First-principles data

monoclinic C3Cl3N3 (space group C2/c) was studied in r²SCAN+D3(BJ), where its volume equals 17.0 Å³/atom. Experiment gives C3Cl3N3 (Pmmn) a volume of 21.63 Å³/atom (diffraction).

Within DFT-PBEsol, trigonal Cs2PtF6 (space group P-3m1) ([1-100]–[11-20] shear strain: +1.5%) is found to have a calculated band gap of 2.70 eV.

Ca3Cu2O4Cl2 (space group I4/mmm) (+2% biaxial strain in the (100) plane, other dimensions held) was studied in DFT (r2SCAN), where its density of states within about 0.4 eV of the Fermi level equals 0.146 states/eV per atom, its energy relative to the unstrained cell equals 4.993 meV/atom and its mean in-plane stress, positive in tension equals 2.959 GPa.

Within DFT-PBEsol, tetragonal CdZnTiSe4 (space group I-4) is found to have a calculated band gap of 1.13 eV.

Within hybrid DFT (HSE06), monoclinic Ga2Al8P4Sb5As (space group C2) ((001) plane strained biaxially by -1%) is found to have a volume of 24.5 Å³/atom.

Within LAK, AcMnTeO6 (space group P-31c) is found to have a magnetic moment of 0.44 μB/atom.

orthorhombic CdB2O4 (space group Cccm) was studied in MACE-MPA-0 (machine-learned potential) (remark: without LO-TO splitting), where its highest zone-center phonon equals 1113 cm-1.

Within DFT (r2SCAN), CaGaNO (space group Pca21) is found to have a formation energy of -1.78 eV/atom.

orthorhombic Pb5SSe4 (space group Immm) was studied in DFT (r2SCAN) (remark: doubtful), where its hole mass (harmonic mean over directions) equals 0.139 m_e.

monoclinic Cr5Al (space group C2/m) was studied in PET-OMat-S (machine-learned potential), where its formation energy equals -0.03 eV/atom.

Within DFT-PBEsol, hexagonal ZnS (space group P6_3/mmc) is found to have a volume of 16.0 Å³/atom. Measurements on ZnS (16-layer polytype, P63mc) find a volume of 19.78 Å³/atom (diffraction).

orthorhombic CoPd2 (space group Cmcm) was studied in MACE-MPA-0 (machine-learned potential), where its volume equals 14.2 Å³/atom.